| Compound | Space group | System | Method | Remark | Static dielectric constant κ | expt. |
|---|---|---|---|---|---|---|
| antifluorite sodium monoxide | - | +2.4% uniaxial strain along [111] | r2SCAN | - | 6.7 | unstrained Na2O (Fm-3m): static permittivity 15 (at 450 MHz) |
| matlockite-type BaFCl | P4/nmm | - | PBE | - | 10.1 | - |
| Sc2O3 | R-3c | - | PBEsol | - | 20.4 | Sc2O3 (phase not stated): static permittivity 14 (single crystal, 298 K, 50 Hz to 50 kHz) |
| Ga3AlP4 | Pmm2 | +1.12% shear strain between [100] and [010] | PBEsol | - | 12.1 | - |
| ScGaO3 | R3c | on the lattice of ScAlO3 | PBEsol | - | 14.4 | - |
| LiSbF6 | R-3 | - | PBEsol | - | 5.1 | - |
| zinc-blende ZnTe | - | - | PBEsol | doubtful | 11.4 | static permittivity 10.1 (300 K) |
| HfZrO4 | P-4m2 | - | PBEsol | - | 55.3 | Hf0.5Zr0.5O2 (orthorhombic Pca2_1 (ferroelectric), Pca21): static permittivity 32 (film, 10 nm, 300 K, capacitance-electric field measurement) |
| fluorite calcium difluoride | - | +0.5% biaxial strain in the (111) plane | LDA | - | 7.4 | unstrained CaF2 (Fm-3m): static permittivity 6.47 |
| rhombohedral caesium lead fluoride (CsPbF3) | R3c | - | PBEsol | - | 16.2 | - |
| tetragonal Ca1 Pb1 Se2 | P4/mmm | - | PBE | doubtful | 47.0 | - |
| zinc-blende gallium mononitride | F-43m | at 4.5 GPa | PBE | - | 10.6 | GaN (zincblende, F-43m) at ambient pressure: static permittivity 9.3 |